Simulation summary

Compound & Symmetry & Theory & Calculated band gap [eV] & expt. \\
\hline
Zr₈W₁₆O₆₃Se & R3, No. 146 & HSE06 hybrid DFT & 3.50 & - \\
Ag₇GeS₆ & P2₁3, No. 198 & HSE06 hybrid DFT & 0.00 & - \\
Mg₁₁Ga₁₈S₃₆ & P1, No. 1 & HSE06 hybrid DFT & 3.63 & - \\
K2Th5Sb6 & R-3m & r²SCAN+rVV10 & 0.00 & - \\
Ca3Al3Ge2TaO14 & P321 & HSE06 hybrid DFT & 6.04 & - \\
Ag₂₀Ge₁₀OS₂₀ & P-1, No. 2 & HSE06 hybrid DFT & 1.42 & - \\
Ca₅O(PO₄)₃ & P6₃/m, No. 176 & HSE06 hybrid DFT & 3.30 & - \\
Ac₃SbP₂ & Immm, No. 71 & HSE06 hybrid DFT & 0.16 & - \\
CoNi7 & Fm-3m & r2SCAN meta-GGA & 0.00 & - \\
CaPbCu₆Al₈O₂₄ & Pm-3, No. 200 & HSE06 hybrid DFT & 1.72 & - \\
β-HfB₂O₅ & - & HSE06 hybrid DFT & 6.29 & - \\
YAlBr₆ & P-1, No. 2 & r2SCAN meta-GGA & 3.20 & - \\
GaAl₃N₄ & P6₃mc, No. 186 & HSE06 hybrid DFT & 4.80 & Al0.75Ga0.25N (alloy, wurtzite, P63mc): band gap 5.25 eV (film, 300 K, deep-UV photoluminescence) \\
corundum-type Mg₄Nb₂O₉ & - & r2SCAN meta-GGA & 4.14 & - \\
NaWS₄ & P2, No. 3 & HSE06 hybrid DFT & 2.24 & - \\
RuBe₂H₆ & R-3, No. 148 & r²SCANh & 4.34 & - \\
Mn₃Re₂O₁₀ & R-3m, No. 166 & r²SCAN+rVV10 & 0.76 & - \\
Ti₄V₅ & I4/mmm, No. 139 & GGA-PBEsol & 0.00 & - \\
BeAl₂C₂ & P-3m1, No. 164 & HSE06 with spin-orbit coupling & 1.91 & - \\
BiCuOI₂ & R3m, No. 160 & HSE06+D3 & 1.40 & - \\
Si₂₇As₄ & I-43m, No. 217 & HSE06 with spin-orbit coupling & 1.03 & - \\
Hf2ZrN4 & Cmcm & HSE06 hybrid DFT & 0.74 & - \\
Ba4TiN4 & P-1 & r²SCANh & 1.90 & - \\
Sr₂SnGe₃(PO₄)₆ & Cm, No. 8 & r²SCANh & 5.89 & - \\